Within r2SCAN+U, BaSr7Mn2Ti6O24 [Amm2] is found to have a largest local moment of 2.58 μ_B, a μ0M of 0.00 T and an E(lowest non-FM order) − E(FM) of -27 meV per magnetic atom.
Within r2SCAN, Cr4Ni15Ga [P4/mmm] is found to have a largest local moment of 2.58 μ_B, a μ0M of 0.42 T, a Fermi-level spin polarization magnitude of 89 % and an E(lowest non-FM order) − E(FM) of 9 meV per magnetic atom.
Within rev-vdW-DF2, VSe2 [P63/mmc] (remark: the magnetic order is undecided) is found to have a largest local moment of 0.75 μ_B, a μ0M of 0.00 T, a Fermi-level spin polarization magnitude of 0.00 % and an E(lowest non-FM order) − E(FM) of -1 meV per magnetic atom.
Mn2TiTe4 [C2/m] was studied in r2SCAN+rVV10 (remark: the magnetic order is undecided), where its largest local moment equals 4.26 μ_B, its μ0M equals 0.65 T, its Fermi-level spin polarization magnitude equals 88 % and its E(lowest non-FM order) − E(FM) equals 1 meV per magnetic atom.
Mn2Co3Ga [Immm] was studied in r2SCAN (remark: the magnetic order is undecided), where its largest local moment equals 2.95 μ_B, its μ0M equals 1.42 T, its Fermi-level spin polarization magnitude equals 26 % and its E(lowest non-FM order) − E(FM) equals 3 meV per magnetic atom.
As measured, CoSb2O6 (P42/mnm) has an ordered moment of 3.3 μB (powder, for Co, neutron diffraction). CoSb2O6 [P-31m] was studied in r2SCAN+U, where its largest local moment equals 2.69 μ_B, its μ0M equals 0.00 T and its E(lowest non-FM order) − E(FM) equals -5 meV per magnetic atom.
Within r2SCAN, Ti3Fe5P4 [Pm] is found to have a largest local moment of 2.75 μ_B, a μ0M of 0.00 T, a Fermi-level spin polarization magnitude of 0.00 % and an E(lowest non-FM order) − E(FM) of -26 meV per magnetic atom.
Within r2SCAN+rVV10, Sc6Mg2C [Fm-3m] is found to have a largest local moment of 0.04 μ_B, a μ0M of 0.03 T and a Fermi-level spin polarization magnitude of 43 %.
Within r2SCAN+U, La16YNi7Ir8O48 [P-1] (remark: the magnetic order is undecided) is found to have a largest local moment of 1.68 μ_B, a μ0M of 0.01 T, a Fermi-level spin polarization magnitude of 100 % and an E(lowest non-FM order) − E(FM) of -7 meV per magnetic atom.
Within r2SCAN, Er3Mn2Co7 [R-3m] (remark: 4f moments left out) is found to have a largest local moment of 3.35 μ_B, a μ0M of 1.02 T, a Fermi-level spin polarization magnitude of 56 % and an E(lowest non-FM order) − E(FM) of 63 meV per magnetic atom.
In experiments on GdRh2 (Fd-3m), the saturation moment per atom is 2.27 μB (cubic Laves). Within r2SCAN, GdRh2 [Fd-3m] is found to have a largest local moment of 7.13 μ_B, a μ0M of 1.54 T, a Fermi-level spin polarization magnitude of 5 % and an E(lowest non-FM order) − E(FM) of 17 meV per magnetic atom.
CoAl2F9 [P-3m1] was studied in r2SCAN, where its largest local moment equals 3.13 μ_B, its μ0M equals 0.00 T and its E(lowest non-FM order) − E(FM) equals -5 meV per magnetic atom.
Within r2SCAN, Ag16Cu8PtP7Se32 [P1] is found to have a largest local moment of 0.15 μ_B, a μ0M of 0.00 T and an E(lowest non-FM order) − E(FM) of -6 meV per magnetic atom.
Within r2SCAN+U, MgNi4O8 [Imm2] is found to have a largest local moment of 0.99 μ_B, a μ0M of 0.18 T and an E(lowest non-FM order) − E(FM) of 4 meV per magnetic atom.
Within r2SCAN, CrAl3 [I4/mmm] is found to have a largest local moment of 2.74 μ_B, a μ0M of 0.00 T, a Fermi-level spin polarization magnitude of 0.00 % and an E(lowest non-FM order) − E(FM) of -198 meV per magnetic atom.
Gd2Al3Si4 [Cmce] was studied in r2SCAN (remark: the magnetic order is undecided), where its largest local moment equals 7.08 μ_B, its μ0M equals 1.00 T, its Fermi-level spin polarization magnitude equals 18 % and its E(lowest non-FM order) − E(FM) equals 0.0 meV per magnetic atom.
VOBr [Pmmn] was studied in r2SCAN+rVV10, where its largest local moment equals 1.49 μ_B, its μ0M equals 0.00 T and its E(lowest non-FM order) − E(FM) equals -14 meV per magnetic atom.
Within r2SCAN, MnFeSi2 [Immm] is found to have a largest local moment of 3.34 μ_B, a μ0M of 1.07 T, a Fermi-level spin polarization magnitude of 36 % and an E(lowest non-FM order) − E(FM) of 20 meV per magnetic atom.
FeIr [P-6m2] was studied in r2SCAN, where its largest local moment equals 2.97 μ_B, its μ0M equals 0.00 T, its Fermi-level spin polarization magnitude equals 0.00 % and its E(lowest non-FM order) − E(FM) equals -216 meV per magnetic atom.
Within HSE06, Mn3Ge5Br16 [C2/m] (remark: the magnetic order is undecided) is found to have a largest local moment of 4.57 μ_B, a μ0M of 0.07 T and an E(lowest non-FM order) − E(FM) of 0.0 meV per magnetic atom.
Within r2SCAN, GaCrO3 [C2/c] is found to have a largest local moment of 2.42 μ_B, a μ0M of 0.00 T and an E(lowest non-FM order) − E(FM) of -11 meV per magnetic atom.
Within r2SCAN, CoTi2S4 [C2/m] is found to have a largest local moment of 1.76 μ_B, a μ0M of 0.00 T, a Fermi-level spin polarization magnitude of 0.00 % and an E(lowest non-FM order) − E(FM) of -26 meV per magnetic atom.
Within r2SCAN, Sc2RuAl3 [P63/mmc] (remark: the magnetic order is undecided) is found to have a largest local moment of 0.13 μ_B, a μ0M of 0.05 T, a Fermi-level spin polarization magnitude of 21 % and an E(lowest non-FM order) − E(FM) of 1 meV per magnetic atom.
Within r2SCAN+rVV10, Al2IrO6 [P42/mnm] is found to have a largest local moment of 0.34 μ_B, a μ0M of 0.00 T, a Fermi-level spin polarization magnitude of 0.00 % and an E(lowest non-FM order) − E(FM) of -14 meV per magnetic atom.